Computed values

Crystal  Symmetry  Case  Method  Remark  Maximum zone-center phonon frequency (no LO-TO splitting) [cm⁻¹]  experimental value
W2TaAl3  Cmmm  -  PBEsol  without LO-TO splitting  345  -
rhombohedral InGaZnO4  R3m  -1.5% uniaxial strain along [11-20]  r2SCAN  without LO-TO splitting  649  -
RbIrF6  R-3m  -  PBEsol  without LO-TO splitting  649  -
monoclinic ordered AlP0.625Sb0.375  Pm  +2.25% biaxial strain in the (010) plane, other dimensions held  r2SCAN  without LO-TO splitting  426  -
triclinic BaBO3  P1  -  r2SCAN  without LO-TO splitting  1422  -
tetragonal Pd2AuAl  P4/mmm  -  SG4  without LO-TO splitting  328  -
tetragonal CdGa2Te4  P-42m  -  r2SCAN  without LO-TO splitting  224  CdGa2Te4 (I-4): highest zone-centre phonon 234 cm⁻¹ (Raman scattering)
rhombohedral ordered InP0.5Sb0.5  R3m  -  PBEsol  without LO-TO splitting  305  -